{"formula": "CdZnO2", "sg": "P4/mmm", "xc": "r²SCAN", "volume [Å³ per atom]": 11.6}
{"formula": "Hf2TiS3Se3", "sg": "P3m1", "case": "-2.4% biaxial strain in the (0001) plane", "xc": "PBE+D3(BJ)", "volume [Å³ per atom]": 20.9}
{"formula": "SnWO4", "sg": "P4/mmm", "case": "+2.4% biaxial strain in the (110) plane", "measured": "unstrained SnWO4 (Pnna): volume 13.65 Å³/atom (diffraction)", "xc": "PET-OMAD-S (machine-learned potential)", "volume [Å³ per atom]": 10.9}
{"formula": "Cu8SbAs3", "sg": "Amm2", "case": "+1% biaxial strain in the (010) plane", "xc": "r²SCAN", "volume [Å³ per atom]": 14.7}
{"formula": "WMoS2Se2", "sg": "P3m1", "case": "at 1 GPa", "xc": "PET-MAD-S 1.6+D3(BJ) (machine-learned potential)", "volume [Å³ per atom]": 18.8}
{"formula": "Mo3Nb3Ti2", "sg": "Pmm2", "case": "+2.4% biaxial strain in the (010) plane", "xc": "r²SCAN", "volume [Å³ per atom]": 16.9}
{"formula": "AlTaO4 (aluminum orthotantalate)", "sg": "I-4m2", "case": "-3% biaxial strain in the (001) plane", "measured": "unstrained AlTaO4 (C2/m): volume 11.73 Å³/atom (diffraction)", "xc": "PBE", "volume [Å³ per atom]": 11.5}
{"formula": "NbLi2PO6", "sg": "R3", "xc": "optB88-vdW", "volume [Å³ per atom]": 9.6}
{"formula": "Sn2CaSrO6", "sg": "P4/mmm", "xc": "PBE", "volume [Å³ per atom]": 13.6}
{"formula": "CoNiSi4", "sg": "R-3m", "case": "+3% uniaxial strain along [0001]", "xc": "PBE", "volume [Å³ per atom]": 13.2}
{"formula": "AlGaAsSb", "sg": "R3m", "case": "at 1 GPa", "xc": "PET-OMat-S (machine-learned potential)", "volume [Å³ per atom]": 26.2}
{"formula": "ZnGeN2", "sg": "Ima2", "measured": "ZnGeN2 (Pna21): volume 11.40 Å³/atom (diffraction)", "xc": "PET-OMat-S (machine-learned potential)", "volume [Å³ per atom]": 13.8}
{"formula": "WO2", "sg": "Fm-3m", "case": "at 6 GPa", "measured": "WO2 (P21/c) at ambient pressure: volume 11.09 Å³/atom (diffraction)", "xc": "PBEsol", "volume [Å³ per atom]": 9.6}
{"formula": "AgLiClBr", "sg": "P4/mmm", "case": "-2.4% biaxial strain in the (100) plane", "xc": "PBE", "volume [Å³ per atom]": 21.5}
{"formula": "InGaAl2P4", "sg": "R3m", "case": "-2% biaxial strain in the (0001) plane", "xc": "GFN1-xTB (tight binding)", "volume [Å³ per atom]": 22.1}
{"formula": "Al2In2N3P", "sg": "Pmm2", "xc": "PET-OMAD-S (machine-learned potential)", "volume [Å³ per atom]": 14.8}
{"formula": "rock-salt silver monochloride", "sg": "Fm-3m", "measured": "volume 21.33 Å³/atom (diffraction)", "xc": "PBE+D3", "volume [Å³ per atom]": 21.1}
{"formula": "GeSb2Te4", "sg": "I-4m2", "xc": "PBEsol", "volume [Å³ per atom]": 30.7}
{"formula": "KNbO3", "sg": "Amm2", "case": "started as Pm", "measured": "volume 12.94 Å³/atom (diffraction)", "xc": "revPBE", "volume [Å³ per atom]": 13.9}
{"formula": "CuGd", "sg": "Pm-3m", "measured": "volume 21.47 Å³/atom (diffraction)", "xc": "PET-OMat-S (machine-learned potential)", "volume [Å³ per atom]": 21.5}
{"formula": "Al3BN4", "sg": "Cm", "xc": "PBE", "volume [Å³ per atom]": 9.5}
{"formula": "Al4PAs3", "sg": "Pmm2", "xc": "PET-MAD-S 1.6 (machine-learned potential)", "volume [Å³ per atom]": 22.3}
{"formula": "Pd2PtFe9", "sg": "P4/mmm", "xc": "MACE-MPA-0 (machine-learned potential)", "volume [Å³ per atom]": 13.0}
{"formula": "AlB7N8", "sg": "Imm2", "xc": "GFN1-xTB (tight binding)", "remark": "doubtful: it relaxed to a cell whose proportions differ from the given one's by over 8%", "volume [Å³ per atom]": 10.6}